DFT results

## NiAs-type baria
DFT-LDA results
electron effective mass: 0.49 mₑ
experiment: BaO (phase not stated): electron mass 0.86 m_e (500 to 700 K, polaron, Hall mobility)

## Co6BSiGe (space group P-6), FM state
mBEEF results
near-Fermi-level density of states (DOS, window half-width ≈ 0.2 eV): 0.613 states/eV per atom
near-EF spin polarization: -55.72 %
highest spin moment of any atom: 1.269 μ_B

## TaNbAs2P2 (space group Pm)
r2SCAN meta-GGA results
mean atomic volume: 17 Å³ per atom

## HfWSe4 (space group P2/m)
SG4 results
remark: doubtful: it includes the strain energy of another functional's geometry
heat of formation: -0.8 eV per atom

## zinc telluride (space group P6_422)
r2SCAN meta-GGA results
mean atomic volume: 26 Å³ per atom
experiment: ZnTe (F-43m): volume 28.08 Å³/atom (diffraction)

## Ca2MnS3 (space group C2/m), at 4 GPa
GGA-PBEsol results
mean atomic volume: 19 Å³ per atom

## CoPt2Cu3 (space group Pmmm)
GGA-PBEsol results
near-Fermi-level density of states (DOS, window half-width ≈ 0.2 eV): 0.716 states/eV per atom
near-EF spin polarization: -47.12 %
GH: 80.19 GPa
E_VRH: 213.7 GPa
highest spin moment of any atom: 1.895 μ_B
VRH Poisson's ratio: 0.333

## CrPd8 (space group I4/mmm), spins alternating (101) planes
rVV10 results
net magnetic moment μ: 0.0 μ_B/atom

## AgCu2PS4 (space group I-42m)
MACE-MPA-0 (machine-learned potential) results
heat of formation: -0.3 eV per atom

## 1T-palladium diselenide (space group P-3m1), uniaxial strain ∥ [1-100]: -1%
HSEsol results
mean atomic volume: 19 Å³ per atom
experiment: unstrained PdSe2 (Pbca): volume 21.20 Å³/atom (diffraction)

## MgZrCd (space group P4/nmm)
PET-MAD-S 1.6 (machine-learned potential) results
remark: doubtful: it relaxed to a cell whose proportions differ from the given one's by over 8%
heat of formation: -0.1 eV per atom

## rock-salt indium monoarsenide (space group Fm-3m), under an applied pressure of 3 GPa
GGA-PBEsol results
calculated electronic band gap: 0.0 eV
experiment: InAs (phase not stated) at ambient pressure: band gap 0.36 eV (direct, approximate value)

## Co4Pt3Ni3 (space group P3m1)
r2SCAN meta-GGA results
mean atomic volume: 12 Å³ per atom

## TiRh2Al5 (space group Cm), +1.6% strain along the [001] axis, no transverse cell relaxation
HSE03+SOC results
calculated electronic band gap: 0.0 eV

## MgCdH4F8 (space group F222)
GGA-PBEsol results
remark: doubtful
mh* (harmonic average over directions): 1.952 mₑ

## Zn2CrS4 (space group Aem2)
DFT-LDA results
net magnetic moment μ: 0.3 μ_B/atom

## CoCu4In (space group F-43m), biaxially strained by +1.6% in the (001) plane
mBEEF results
calculated electronic band gap: 0.0 eV

## V3Zn2 (space group I4/mmm), uniaxial strain ∥ [110]: +1%
PET-MAD-S 1.6 (machine-learned potential) results
strain energy: -0.274 meV atom⁻¹
uniaxial tensile stress (negative in compression): -0.704 GPa

## Ru3ZnSn2 (space group P4/mmm), at 9 GPa
GGA-PBEsol results
mean atomic volume: 15 Å³ per atom

## CsAuHgSe2 (space group Cmme)
MACE-MPA-0 (machine-learned potential) results
incompressibility: 14 GPa

## CaCu2O3 (space group Pmmn), uniaxial strain ∥ [100]: +3%
LAK results
calculated electronic band gap: 0.0 eV

## La6MoO12 (space group R-3)
GGA-PBEsol results
C33: 214.2 GPa
C44: 53.95 GPa
VRH Poisson's ratio: 0.321
vL (polycrystal): 5.699 km s⁻¹
polycrystalline transverse sound velocity: 2.928 km s⁻¹
Debye characteristic temperature from elastic data: 390.7 K

## FeCo2Pt (space group P4/mmm)
EAM (force field) results
GH: 48.39 GPa
E_VRH: 133.4 GPa
C11: 213.3 GPa
C12: 166.8 GPa
C13: 170.0 GPa
C33: 201.6 GPa

## Pd4Au2Ag3 (space group C2/m)
GGA-PBEsol results
mean atomic volume: 16 Å³ per atom